{"formula": "4H-silicon carbide", "case": "(10-10)-plane biaxial strain: -1%", "xc": "PBEsol", "E(ε) − E(0) [meV/atom]": 4.089, "average of the two in-plane principal stresses (tension taken as positive) [GPa]": -5.663}
{"formula": "strontium indate", "sg": "Ama2, orthorhombic", "xc": "r2SCAN", "lowest zone-centre optic mode frequency (negative when imaginary) [1/cm]": -64.08, "average ε∞": 3.616, "n∞ (orientational average)": 1.902}
{"formula": "AsSeCl", "sg": "R3m", "xc": "PBEsol+D3(BJ)", "formation energy [eV atom⁻¹]": -0.43}
{"formula": "In2AlGaTe4", "sg": "Cm", "xc": "PET-MAD-S 1.6 (machine-learned potential)", "atomic volume [Å^3/atom]": 32.6}
{"formula": "Y8Si5C", "sg": "I-4", "case": "+2.4% biaxial strain in the (001) plane", "xc": "PET-OMat-S (machine-learned potential)", "E(ε) − E(0) [meV/atom]": 12.98, "average of the two in-plane principal stresses (tension taken as positive) [GPa]": 3.519}
{"formula": "BeCdZn₂S₄", "sg": "I-42m, tetragonal", "xc": "B3LYP+SOC", "remark": "without LO-TO splitting", "highest phonon wavenumber at q = 0 (without LO–TO splitting) [1/cm]": 486}
{"formula": "NbNiCo₄", "sg": "F-43m, cubic", "xc": "MACE-MPA-0 (machine-learned potential)", "formation energy [eV atom⁻¹]": -0.07}
{"formula": "SrSeS", "sg": "Cmcm, orthorhombic", "xc": "LDA", "formation energy [eV atom⁻¹]": -1.48}
{"formula": "LaSc₂InN₄", "sg": "I4/mmm, tetragonal", "case": "cell parameters taken from YSc₂InN₄", "xc": "r2SCAN", "average DOS within approximately ±0.2 eV of the Fermi level [states/eV per atom]": 0.141}
{"formula": "Sc₃Se₂SF₃", "sg": "R32, rhombohedral", "xc": "PBEsol", "elastic tensor component C13 [GPa]": 57.49, "elastic tensor component C33 [GPa]": 173.2, "elastic tensor component C44 [GPa]": 46.13, "Poisson's ratio νH in the Hill approximation": 0.334, "longitudinal sound speed in the polycrystalline material [km s⁻¹]": 5.993, "S-wave velocity of the polycrystalline material [km s⁻¹]": 2.993}
{"formula": "cesium nitrite", "sg": "Imm2, orthorhombic", "xc": "LDA", "formation energy [eV atom⁻¹]": -1.16, "experimental value": "CsNO2 (cubic, Pm-3m): formation enthalpy -0.9571 eV/atom (298 K)"}
{"formula": "TiTa3V2N6", "sg": "R32", "xc": "BEEF-vdW", "atomic volume [Å^3/atom]": 10.0}
{"formula": "WSTe", "sg": "C2/m", "xc": "r2SCAN+rVV10", "average distance from the W site to its first coordination shell [Å]": 2.424}
{"formula": "MgInCu₄", "sg": "F-43m, cubic", "xc": "r2SCAN+SOC", "average DOS within approximately ±0.2 eV of the Fermi level [states/eV per atom]": 0.437}
{"formula": "rutile stannic oxide", "case": "uniaxial [110] strain of +1.6%", "xc": "HSE06", "calculated energy gap [eV]": 2.83, "experimental value": "unstrained SnO2 (rutile, P42/mnm): band gap 3.8 eV (powder, UV-vis-NIR diffuse reflectance)"}
{"formula": "Sc₂GeS₄", "sg": "R-3m, rhombohedral", "xc": "MACE-MPA-0+D3(BJ) (machine-learned potential)", "atomic volume [Å^3/atom]": 21.6}
{"formula": "TiCrIr6", "sg": "P4/mmm", "xc": "r2SCAN", "formation energy [eV atom⁻¹]": -0.49}
{"formula": "Nb₈Pd", "sg": "I4/mmm, tetragonal", "xc": "MACE-MPA-0 (machine-learned potential)", "elastic tensor component C44 [GPa]": 22.73, "Poisson's ratio νH in the Hill approximation": 0.411, "longitudinal sound speed in the polycrystalline material [km s⁻¹]": 5.031, "S-wave velocity of the polycrystalline material [km s⁻¹]": 1.951, "Debye temperature ΘD from the average sound velocity [K]": 252.0}
{"formula": "LaCr₂Si₂C", "sg": "P4/mmm, tetragonal", "case": "uniaxial [001] strain of -1%", "xc": "LDA", "calculated energy gap [eV]": 0.00}
{"formula": "Rb₂AuCuSe₂", "sg": "C2/m, monoclinic", "case": "uniaxial [001] strain of -1%", "xc": "r2SCAN", "atomic volume [Å^3/atom]": 34.2}
{"formula": "Al4SiGe3O14", "sg": "R-3m", "xc": "DD-r2SCANH+SOC", "calculated direct band gap [eV]": 5.982}
{"formula": "As₄Se₃Te₃", "sg": "Cm, monoclinic", "case": "(100)-plane biaxial strain: -1%", "xc": "r2SCAN+D3(BJ)", "E(ε) − E(0) [meV/atom]": 1.677, "average of the two in-plane principal stresses (tension taken as positive) [GPa]": -1.075}
{"formula": "Rb2K2BeP2", "sg": "R-3m", "xc": "PBE0", "K0 [GPa]": 18}
{"formula": "InGeS", "sg": "R-3m, rhombohedral", "xc": "r2SCAN+rVV10", "atomic volume [Å^3/atom]": 25.3}